Calculated properties

tetragonal PtS | vdW-DF2 | B0 106 GPa
InGaAlAsSb2 (space group C222) | MACE-MPA-0 (machine-learned potential) | B0 50 GPa
BaScAlB2O7 (space group R3) | MACE-MPA-0 (machine-learned potential) | B0 78 GPa
cubic CoMn3 (space group Pm-3m) | PET-OMat-S (machine-learned potential) | B0 144 GPa
triclinic ordered Ga2Se0.5S2.5 (space group P1) | PET-MAD-S 1.6+D3(BJ) (machine-learned potential) | B0 42 GPa
monoclinic ordered Hf0.625Zr0.375Si (space group C2) | PET-OMat-S (machine-learned potential) | B0 145 GPa
tetragonal YSi2TaO8 (space group I-4m2) | MACE-MPA-0 (machine-learned potential) | B0 194 GPa
Mn9InGa2 (space group P-62m) | PET-OMat-S (machine-learned potential) | B0 70 GPa
CoNiGeSi (space group Pmc21) | PET-OMat-S (machine-learned potential) | B0 161 GPa
orthorhombic ordered TaAs0.5P0.5 (space group Amm2) | PET-OMAD-S (machine-learned potential) | B0 182 GPa
Cd3PbSe4 (space group Pm-3m) | DFT-PBE | B0 55 GPa
NbWSi4 (space group P-1) | DFT-r2SCAN | B0 204 GPa
B2 AlRu (space group Pm-3m) | DFT-PBE | B0 204 GPa; vs observed: bulk modulus = 208 GPa (polycrystal, experimental column of Table 8)
Ge3Sn2SiN8 (space group C2) | DFT-PBEsol | B0 158 GPa
rhombohedral ordered CdHf0.5Zr0.5O3 (space group R3) | MACE-MPA-0 (machine-learned potential) | B0 164 GPa
trigonal AlCuCo (space group P3m1) | MACE-MPA-0 (machine-learned potential) | B0 137 GPa